Calculated properties

HSE run on (100) Fe1 Ir2 Rh1 surface (space group I4/mmm, No. 139), 5.7 Å thick film finished: mean density of states in a window of roughly ±0.2 eV centred on E_F = 0.715 states/eV per atom, DOS spin polarization near E_F = 6.08 %, largest atomic spin magnetic moment = 3.683 μB
r²SCAN run on (101) Ga2 Mg1 Te4 surface (space group I-42m, No. 121), 10.7 Å thick film finished: calculated direct gap E_g,dir = 1.563 eV
HSE06+D3 run on F2 Hf1 O6 P2 (space group P-3m1, No. 164) (remark: doubtful: two programs disagree under rev-vdW-DF2) finished: lattice parameter c = 6.043 Å
HSE run on Mg2 Pb1 S4 Sn1 (space group P2/m, No. 10) finished: calculated widest band gap in the vicinity of the Fermi level = 1.107 eV, calculated E_LUMO − E_HOMO = 1.107 eV
MS1 run on (11-20) O2 Sc1 Sn1 surface (space group R-3m, No. 166), 4.8 Å thick film finished: calculated bandgap energy = 0.00 eV
WC run on orthorhombic barium germanate (remark: doubtful: it includes the strain energy of another functional's geometry) finished: E_f = -2.30 eV/atom
GGA-PBEsol run on SmCoGe (space group Pnma), (100) surface, 3.6 Å film (remark: doubtful) finished: calculated bandgap energy = 0.00 eV
HISS+SOC run on (110) Ge1 La1 Rh1 surface (space group I41md, No. 109), 7.6 Å thick film finished: mean density of states in a window of roughly ±0.2 eV centred on E_F = 0.468 states/eV per atom
r2SCAN+SOC run on (111) Ge3 U1 surface (space group Pm-3m, No. 221), 7.2 Å thick film finished: γ_surf = 1.18 J/m^2
GGA-PBEsol run on scandium(III) telluride (space group R-3, No. 148) finished: volume = 28.9 Å^3/atom [lab value: Sc2Te3 (Fddd): volume = 29.41 Å³/atom (298 K, diffraction)]
r²SCAN run on Re1 S2 Se2 W1, two-dimensional crystal finished: mean nearest-neighbour (NN) spacing = 2.429 Å, thickness excluding van der Waals radii = 3.424 Å, a = 3.215 Å, lattice constant b = 5.652 Å, avg. distance from S to its 3 NNs = 2.404 Å, avg. distance from Se to its 3 NNs = 2.540 Å
GGA-PBEsol run on TaSn2 (space group Fddd), (010) surface, 9.8 Å film finished: vacuum work function = 4.02 eV
HSE03 run on Bi2Te3-type indium(III) telluride (space group R-3m, No. 166), Ge_In, 1 of 14 replaced finished: mean density of states in a window of roughly ±0.4 eV centred on E_F = 0.283 states/eV per atom
DFT-LDA run on ordered Cd0.75Zn0.25S (space group R3m, No. 160), neutral Zn_i, 32 atoms/cell finished: total spin magnetic moment of the cell = 0.000 μB, largest atomic spin magnetic moment = 0.000 μB
PET-OMat-S (machine-learned potential) run on ErCoSi2 (space group Cmcm) finished: E_f = -0.78 eV/atom
r²SCAN run on Al3 Cu1 Ni2 (space group P21/m, No. 11), neutral V_Ni (site 1 of 2), 24 atoms/cell finished: mean density of states in a window of roughly ±0.4 eV centred on E_F = 0.291 states/eV per atom
BEEF-vdW run on TiVFeCo (space group F-43m), (110) surface, 8.2 Å film finished: net magnetization = 0.12 μB/atom
r2SCAN+rVV10 run on (110) vanadium nitride surface (space group I41md, No. 109), 7.5 Å thick film finished: γ_surf = 3.67 J/m^2
rVV10 run on ordered MoS0.5SeTe0.5 (space group Cm, No. 8), two-dimensional crystal, layer count 2 (remark: doubtful) finished: E_vac − E_CBM = 4.27 eV
GGA-PBEsol run on Co1 F4 Rb2 (space group I4/mmm, No. 139) finished: mean density of states in a window of roughly ±0.2 eV centred on E_F = 0.750 states/eV per atom, DOS spin polarization near E_F = -100 %, largest atomic spin magnetic moment = 2.615 μB
r²SCAN run on O4 W1 Y1 (space group C2/c, No. 15), neutral V_W, pure-element reservoirs, 24-atom supercell finished: formation energy = 5.35 eV
MS1 run on Cu5 Rh1 (space group Cmmm, No. 65), neutral V_Rh, 36 atoms/cell finished: mean density of states in a window of roughly ±0.4 eV centred on E_F = 0.517 states/eV per atom
r²SCAN run on (0001) Co3 Fe4 surface (space group R-3m, No. 166), 17.0 Å thick film finished: calculated bandgap energy = 0.00 eV
HSE run on hexagonal delafossite ScCuO2, Cr_Sc, 25% Cr doping finished: a = 3.168 Å, lattice parameter c = 11.35 Å, average distance from the dopant site to its 6 nearest neighbors = 2.045 Å, lattice volume change on a per-atom basis = -3.526 %
r2SCAN+SOC run on Ge4 Ir1 (space group P3121, No. 152), Pt_Ir, 1 of 6 replaced finished: mean density of states in a window of roughly ±0.4 eV centred on E_F = 0.197 states/eV per atom
PBEsol+DMFT run on Co2 Fe1 (space group R3m, No. 160), Al_Co (16-fold site), 1 of 16 replaced finished: maximum long-time d-shell magnetic moment in the paramagnetic phase = 2.429 μB, maximum equal-time d-shell moment = 2.717 μB
DFT-LDA run on Ag1 As4 Ca2 Pd3 (space group P-4m2, No. 115), neutral Ag_i, pure-element reservoirs, 40-atom supercell (remark: doubtful: it includes the strain energy of another functional's geometry) finished: formation energy = 1.11 eV
PBEsol+SOC run on Al1 Ce1 (space group Cmcm, No. 63) finished: net magnetization = 0.24 μB/atom [lab value: saturation moment per atom = 0.8 μB (in a saturating field, 2 K, magnetisation at 140 kOe)]
HSEsol run on Cs2ZrCl4Br2 (space group C2/m), (001) surface, 12.2 Å film finished: calculated bandgap energy = 4.50 eV
r2SCAN+D3(BJ) run on orthorhombic copper germanate, Ag_Ge, 1 of 8 replaced (remark: not the ground state) finished: substitutional energy = 6.71 eV
mBEEF run on Bi1 F1 S1 (space group P3m1, No. 156), two-dimensional crystal, layer count 2 finished: calculated bandgap energy = 1.33 eV
GGA-PBEsol run on Ge1 Zr2 (space group P-62m, No. 189) finished: mean density of states in a window of roughly ±0.4 eV centred on E_F = 0.742 states/eV per atom